Computed values

Crystal & Symmetry & Case & Theory & V/N [Å³ per atom] & measured \\
\hline
K$_2$CdN$_{12}$ & #81 & - & DFT-r2SCAN & 20 & - \\
Zr-Ir-Pt-Cu compound ZrIrPtCu & #47 & - & DFT-r2SCAN & 15 & - \\
Li4BN2I & I41/amd & - & DFT-r2SCAN & 17 & - \\
sodium lithium arsenide (Na$_5$LiAs$_2$) & #59 & - & DFT-PBE & 24 & - \\
B2CN2 & R3m & - & DFT-r2SCAN & 6 & - \\
NaPtTe2 & R-3m & - & DFT-r2SCAN & 26 & - \\
tantalum manganese boride (Ta$_2$MnB$_2$) & #127 & - & DFT-PBE & 11 & - \\
BaLiP$_3$O$_9$ & #146 & - & DFT-r2SCAN & 15 & - \\
strontium tantalum oxide (SrTa$_2$O$_6$) & #63 & - & DFT-r2SCAN & 14 & SrTa2O6 (Pnma): volume 13.12 Å³/atom (diffraction) \\
Rb4Ti3F13 & I-4m2 & - & r2SCAN+U & 17 & - \\
nickel mercury oxide (Ni$_2$Hg$_{15}$O$_3$) & #12 & - & DFT-r2SCAN & 21 & - \\
sodium lithium technetium oxide (NaLi$_4$Tc$_3$O$_{13}$) & #173 & no spin & DFT-r2SCAN & 15 & - \\
SrS$_2$O$_6$ & #14 & - & DFT-r2SCAN & 19 & - \\
potassium sodium vanadium nitride (KNaV$_2$N$_4$) & #51 & - & r2SCAN+rVV10 & 14 & - \\
manganese iron palladium antimonide (Mn$_2$FePd$_3$Sb$_3$) & #44 & - & DFT-r2SCAN & 20 & - \\
manganese iridium telluride (MnIrTe) & #216 & - & DFT-r2SCAN & 19 & - \\
potassium nickel ruthenium oxide (KNiRuO$_4$) & #11 & - & r2SCAN+U & 14 & - \\
Sc-Mg-Al compound Sc$_2$MgAl & #225 & - & DFT-r2SCAN & 21 & - \\
SrLiC$_2$N & #1 & - & DFT-r2SCAN & 15 & - \\
yttrium iron carbide (YFeC) & #131 & - & DFT-r2SCAN & 16 & - \\
gadolinium platinum boride (Gd$_2$Pt$_{12}$B$_5$) & #1 & - & DFT-r2SCAN & 15 & - \\
Pd-Mn-Ga compound Pd$_2$MnGa & #139 & - & DFT-r2SCAN & 15 & - \\
silver manganese oxide (AgMnO$_2$) & #12 & - & r2SCAN+U+rVV10 & 12 & - \\
calcium lead iridium oxide (Ca$_2$PbIrO$_6$) & #146 & - & DFT-r2SCAN & 14 & - \\